formula, space group, case, method, remark, result, observed
Ti3S2Se4, P3m1, -, PBE+D3(BJ), -, density 4.902 g/cm³; mean distance to the nearest neighbour 2.481 Å; lattice constant a 3.437 Å; lattice constant c 17.34 Å; mean distance from the Ti site to its 6 nearest neighbours 2.498 Å, -
Mg4HfSiO8, C2/m, "under uniaxial strain of +2% in the [010] direction, other dimensions fixed", PBE, -, "energy relative to the unstrained cell 2.850 meV/atom; uniaxial stress, positive in tension 4.494 GPa", -
Pb3SnTi2O9, P4/mmm, -, MACE-MPA-0 (machine-learned potential), -, formation energy -2.12 eV per atom, -
WRuIr2O8, Cmmm, -, MACE-MPA-0 (machine-learned potential), without LO-TO splitting, highest zone-center phonon 631 cm⁻¹, -
Sr2SnZrO6, Pmm2, at 8 GPa, PBEsol, doubtful, hole mass (harmonic mean over directions) 1.270 m_e, -
fct PtFe, -, -, LDA (VWN), -, density of states within about 0.4 eV of the Fermi level 1.264 states/eV per atom; largest spin moment on one atom 2.838 μB, "ordered moment 2.8 μB (for Fe, by neutron diffraction, on a bulk sample)"
YLuSi2O7, C2, +1.5% [010] uniaxial strain, HSE06@PBE, -, computed band gap 6.72 eV, -
TaNbMoP3, R3, -, PBEsol, -, density of states within about 0.2 eV of the Fermi level 0.419 states/eV per atom; shear modulus (Hill average) 132.7 GPa; Young's modulus (Hill average) 330.4 GPa; elastic constant C11 316.3 GPa; elastic constant C12 118.5 GPa; elastic constant C13 171.1 GPa, -
Ga3Al3P5As, Pmm2, "under uniaxial strain of +1% in the [100] direction, other dimensions fixed", PBE, -, "hole mass (harmonic mean over directions) 0.257 m_e; energy relative to the unstrained cell 0.988 meV/atom; uniaxial stress, positive in tension 1.487 GPa", -
AlBN2, R3m, -2% biaxial strain in the (0001) plane, PBE, doubtful, hole mass (harmonic mean over directions) 0.746 m_e, -
ZnCdGeSiO6, R3, +2% [0001] uniaxial strain, r²SCAN, -, mean transverse strain -0.264 %, -
ZrMoN2, P-3m1, -, LDA, doubtful, density of states within about 0.2 eV of the Fermi level 0.314 states/eV per atom, -
Cd4SSe3, Cm, +2% uniaxial strain along [010], AM05, -, volume 27.9 Å³ per atom, -
HfNbSe4, -, "atomically thin sheet, in-plane uniaxial ε = +1%, ⊥ shortest lattice translation", PBEsol+SOC, -, density of states within about 0.2 eV of the Fermi level 0.432 states/eV per atom, -
ScGaN2, P4/mmm, at 6 GPa, PBE, -, change in volume -2.944 %, -
SnSiO4, P21/c, -, PBEsol, -, volume 9.8 Å³ per atom, -
Na3TaSe4, I-43m, -, LDA, -, lowest optical phonon at the zone centre (negative if imaginary) 76.18 cm⁻¹, -
V2RhMoO8, C2/m, -, PBE+U, -, magnetic moment 0.25 μB per atom, -
Li2FeO3, C2/m, -, HSE06, -, magnetic moment 0.33 μB per atom, -
NaTlNi2O3, P212121, -, PBE+U, -, largest spin moment on one atom 1.760 μB, -
LiOH, P4/nmm, -, PBE+D3(BJ), -, static dielectric constant 7.1, -
ZrTaSiGe, Pmm2, (010) in-plane biaxial strain of +1%, PBEsol, -, computed band gap 0.00 eV, -
InBP2, P3m1, -, r²SCAN, -, lowest optical phonon at the zone centre (negative if imaginary) 89.20 cm⁻¹, -
breithauptite (NiSb), P63/mmc, "under uniaxial strain of +2% in the [0001] direction, other dimensions fixed", r²SCAN, -, "density of states within about 0.2 eV of the Fermi level 0.450 states/eV per atom; mean Fermi velocity 6.676 10⁵ m/s; energy relative to the unstrained cell 3.591 meV/atom; uniaxial stress, positive in tension 3.599 GPa", -
LaYAl2O6, R32, "+3.6% uniaxial strain along [11-20], other dimensions held", r²SCAN, "doubtful: the cells may differ in a second way, such as a distortion that only some of them made, so their differences needn't come from the stated change", lowest optical phonon at the zone centre (negative if imaginary) -79.91 cm⁻¹; mean electronic relative permittivity 4.144, -
Cs2AuBiBr6, P4/mmm, -, SevenNet-l3i5 (machine-learned potential), without LO-TO splitting, highest zone-center phonon 127 cm⁻¹, -
MgMnBr4, -, atomically thin sheet, PBEsol, -, electron affinity 4.33 eV, -
SnPTe3, P21/c, -, r²SCAN, -, electron effective mass 0.35 electron masses, -
cubic SrTiO3, -, (110) in-plane biaxial strain of +2%, rigid-ion Morse (force field), -, volume 12.4 Å³ per atom, unstrained SrTiO3 (Pm-3m): volume 11.91 Å³/atom (diffraction)
Mg3SSe2, Imm2, -, PBE+D3(BJ), -, computed smallest direct gap 2.786 eV, -
Mg3Hg, Pm-3m, -, PBEsol, doubtful, mean Fermi velocity 10.04 10⁵ m/s, -
Al2BN3, -, "atomically thin sheet, in-plane εxx = εyy = -1%", PBE, -, ionization energy 5.31 eV, -